Computed values

Q: What does PBEsol give for SrPdP (space group I41md, no. 109) (-1.5% uniaxial strain along [100])?
A: The DOS near EF (about ±0.2 eV) is 0.418 states/eV per atom, the elastic strain energy is 1.390 meV per atom and the applied uniaxial stress (σ > 0 for tension) is -1.408 GPa.

Task: estimate the r2SCAN result for Ti3TaAl4 (space group C2, no. 5) (remark: doubtful: the average over energy may be far from the value at the Fermi level itself, and can even change the other way).
Answer: DOS near EF (about ±0.2 eV) 0.696 states/eV per atom

Task: estimate the r2SCAN+SOC result for LuAl (space group Pm-3m, no. 221) (+0.8% uniaxial strain along [001]).
Answer: DOS near EF (about ±0.2 eV) 0.368 states/eV per atom, average electron speed at the Fermi level 6.863 10⁵ m/s, elastic strain energy 0.139 meV per atom and applied uniaxial stress (σ > 0 for tension) 0.246 GPa

Task: estimate the r2SCAN result for VNb2N3 (space group Cm, no. 8).
Answer: DOS near EF (about ±0.2 eV) 0.123 states/eV per atom

Task: estimate the rSCAN result for TiRu2Al3 (space group P4/mmm) (on the lattice of TiCo2Al3).
Answer: DOS near EF (about ±0.2 eV) 0.691 states/eV per atom

Task: estimate the WC result for Ca2RuIrGaSi (space group Pmm2).
Answer: DOS near EF (about ±0.2 eV) 0.302 states/eV per atom

Task: estimate the rSCAN result for V4GaGeC2 (space group P-6m2, no. 187).
Answer: DOS near EF (about ±0.2 eV) 0.501 states/eV per atom

Q: What does LDA give for ZrPdGe (space group P-6m2)?
A: The DOS near EF (about ±0.2 eV) is 0.437 states/eV per atom and the average electron speed at the Fermi level is 4.698 10⁵ m/s.

Q: What does LDA give for rhombohedral LaFeO3?
A: The DOS near EF (about ±0.2 eV) is 0.475 states/eV per atom, the spin polarisation of the electronic states near the Fermi level is -50.31 % and the largest local magnetic moment (spin contribution) is 3.493 μB.
In experiments on LaFeO3 (Pnma), the ordered moment is 3.77 μB (powder, for Fe, time-of-flight neutron diffraction).

Q: What does r2SCAN give for MnGaF6 (space group R-3, no. 148)?
A: The DOS near EF (about ±0.2 eV) is 0.427 states/eV per atom, the spin polarisation of the electronic states near the Fermi level is 100 % and the largest local magnetic moment (spin contribution) is 3.540 μB.

Q: What does AM05 give for ScZrZn6 (space group P-6m2) (on the lattice of YZrZn6)?
A: The DOS near EF (about ±0.2 eV) is 0.461 states/eV per atom.

Q: What does AM05 give for LaPtGe2Al (space group I4mm)?
A: The DOS near EF (about ±0.2 eV) is 0.374 states/eV per atom.

Task: estimate the mBEEF result for YZrIr2Al (space group I-4m2, no. 119) (-1.2% uniaxial strain along [001]).
Answer: DOS near EF (about ±0.2 eV) 0.742 states/eV per atom, elastic strain energy 1.296 meV per atom and applied uniaxial stress (σ > 0 for tension) -1.797 GPa

Q: What does LDA+SOC give for CoSn2 (space group I4/mcm, no. 140) (-1.5% uniaxial strain along [110])?
A: The DOS near EF (about ±0.2 eV) is 0.513 states/eV per atom.

Task: estimate the rMS-RPBEl result for AuAg2Zn (space group P4/mmm, no. 123) (on the lattice of AuCu2Zn).
Answer: DOS near EF (about ±0.2 eV) 0.262 states/eV per atom and average electron speed at the Fermi level 10.32 10⁵ m/s

Q: What does LDA give for L21 TiCo2Ga?
A: The DOS near EF (about ±0.2 eV) is 0.784 states/eV per atom, the average electron speed at the Fermi level is 2.330 10⁵ m/s, the spin polarisation of the electronic states near the Fermi level is 23.48 % and the largest local magnetic moment (spin contribution) is 0.354 μB.